First-principles data

Within r2SCAN+rVV10, CaLu2Te4 [C2/m] is found to have a volume of 33.1 Å³/atom.

CsKHgSe2 [Pmc21] was studied in r2SCAN+rVV10, where its formation energy equals -1.01 eV/atom.

Within r2SCAN+rVV10, LiAlGeSe4 [I-4] is found to have a volume of 24.9 Å³/atom.

Cs2AgCl4 [Cmce] was studied in a learned potential, where its height above the crystal of the lowest other structure that a search finds, as a learned potential, and not DFT, relaxes both equals 6 meV per atom.

Within a learned potential, at 300 K with vibrations, on a structure that the potential relaxed and DFT didn't, MgSn2F6 [P21/c] is found to have a volume at 300 K with vibrations by a learned potential of 18.92 Å³ per atom.

Within DFT-HSE06, La3LuO4Br4 [P4mm] is found to have a computed band gap of 5.47 eV.

NO3Br [Cmc21] was studied in r2SCAN+D4, where its magnetic moment equals 0.00 μB/atom.

Ba2NdNbO6 [I4/m] (treated as non-magnetic) was studied in DFT-PBE, where its volume equals 16.1 Å³/atom. Experimentally, Ba2NdNbO6 (C2/m) has a volume of 15.69 Å³/atom (diffraction).

Tl4InO2Br3 [P-4m2] was studied in DFT-HSE06, where its computed least direct gap equals 1.77 eV.

Within DFT-r2SCAN, Lu3Zn11 [Immm] is found to have a bulk modulus of 89 GPa.

Sc2Ni3Be7 [P6/mmm] was studied in DFT-r2SCAN, where its density equals 4.10 g/cm³, its energy above competing phases equals 88 meV/atom, its cohesive energy equals 4.32 eV/atom and its states at Fermi level equals 0.45 per eV per atom.

Within PBEsol, at 300 K with vibrations, Cu2Mg2Se2S [R3m] is found to have a volume at 300 K with vibrations by PBEsol of 17.68 Å³ per atom.